First-principles data

trigonal Zr2HfS3Se3 (P3m1), fixed TiZr2S3Se3 cell; r2SCAN+rVV10; theoretical Eg^dir 1.481 eV
orthorhombic GaInAsSb (Pmm2), uniaxial [100] strain of -1.5%; hybrid DFT (HSE06); theoretical Eg^dir 0.225 eV
monoclinic SiS2 (P21/c); TPSSh; theoretical Eg^dir 4.126 eV
CoSb2-type IrN2, ε = +2.4% along [010], all other strain components zero; SCAN+rVV10; theoretical Eg^dir 1.211 eV
monoclinic Mg2C3 (C2/m), uniaxial [001] strain of +1.2%; r2SCAN+D4; theoretical Eg^dir 2.505 eV
trigonal Hg5MgSe4Te2 (P3m1), fixed MgCd5Se4Te2 cell; SCAN0; theoretical Eg^dir 0.579 eV
Ba3In2O5Se (P4/mmm); GW (G0W0@HSE06); theoretical Eg^dir 2.320 eV
tetragonal Al2GaScN4 (P-42m), uniaxial [001] strain of -1.5%; DD-r2SCANH; theoretical Eg^dir 5.183 eV
tetragonal Pb2TiBaO6 (P4mm); PBEsol0; theoretical Eg^dir 3.224 eV
B3PAsSb (Imm2), at 6 GPa; hybrid DFT (HSE06); theoretical Eg^dir 1.184 eV
B-V2O5 (C2/c), strained +4.5% in shear between [001] and [010]; hybrid DFT (HSE06); theoretical Eg^dir 2.848 eV [expt.: unstrained V2O5 (Pmmn): smallest direct gap 2.3 eV (powder, diffuse reflectance)]
tetragonal HgCdTe2 (I-42d); HISS; theoretical Eg^dir 0.999 eV
tetragonal Zn3MgO4 (P-4m2), +3% (001) biaxial strain, out-of-plane dimension fixed; DFT (r2SCAN); theoretical Eg^dir 1.586 eV [expt.: Zn3MgO4 (alloy, P63mc): band gap 3.83 eV (film, optical absorption)]
tetragonal Pb4SeTe3 (P4/mmm), +3% (110) biaxial strain, out-of-plane dimension fixed; hybrid DFT (HSE06); theoretical Eg^dir 0.856 eV; E_strained − E_unstrained 20.41 meV per atom; average in-plane stress (tensile positive) 2.984 GPa
trigonal Hg2PbSrO2S2 (P3m1); HSE03; theoretical Eg^dir 1.875 eV
monoclinic MgSbO2F (P21/m), uniaxial [001] strain of -2%; r2SCANh; theoretical Eg^dir 4.904 eV